DFT results

Crystal, Space group, Case, Method, Remark, Result, measured
tetragonal CsRh14Te2, P4/mmm, -, r²SCAN+rVV10, -, formation energy from the elements -0.13 eV/atom, -
trigonal Ir2Zn, P-3m1, -, r²SCAN+rVV10, -, total magnetic moment per atom 0.00 μB per atom, -
tetragonal CsIr4Ga2Al2, P4/nmm, (001) slab, r²SCAN+rVV10, -, surface energy σ 0.11 J/m^2, -
rhombohedral KCoO2, R-3m, -, r²SCAN+U+rVV10, -, average volume per atom 10.9 Å^3/atom, KCoO2 (P4/nmm): volume = 14.36 Å³/atom (diffraction)
rhombohedral Al3Si2C2N3, R3m, (0001) slab, r2SCAN meta-GGA, may be polar, surface energy σ 3.59 J/m^2, -
rhombohedral In2SbSe2, R-3m, -, r²SCAN+rVV10, -, total magnetic moment per atom 0.00 μB per atom, -
orthorhombic Co3SiN4, Pmn21, (001) slab, r2SCAN meta-GGA, -, surface energy σ 1.52 J/m^2, -
Sr3AlN3, P21/c, -, r²SCAN+rVV10, -, bulk modulus B0 75 GPa, -
orthorhombic ZrFeAl, Imma, -, r2SCAN meta-GGA, -, maximum local magnetic moment 2.45 Bohr magnetons; spontaneous magnetization 0.34 T; absolute spin polarisation at the Fermi level 1 %; energetic preference for ferromagnetism over the lowest-lying alternative ordering 54 meV per magnetic atom, -
orthorhombic RbY2AgSe4, Cmcm, -, r²SCAN+rVV10, -, bulk modulus B0 48 GPa, -
tetragonal lithium gallate (LiGaO2), I41/amd, -, HSE06 hybrid DFT, -, theoretical minimum direct band gap 5.65 eV; theoretical density 5.22 g cm⁻³; ΔE vs. competing phases 83 meV/atom, "LiGaO2 (Pna21): band gap = 5.2 eV; LiGaO2 (phase not stated): density = 4187 kg/m³ (single crystal, orthorhombic 2mm)"
L12 Cu3Al, Pm-3m, -, r2SCAN meta-GGA, -, theoretical density 7.48 g cm⁻³; ΔE vs. competing phases 11 meV/atom; E_coh 4.01 eV/atom; density of states at the Fermi energy 0.28 per eV per atom, -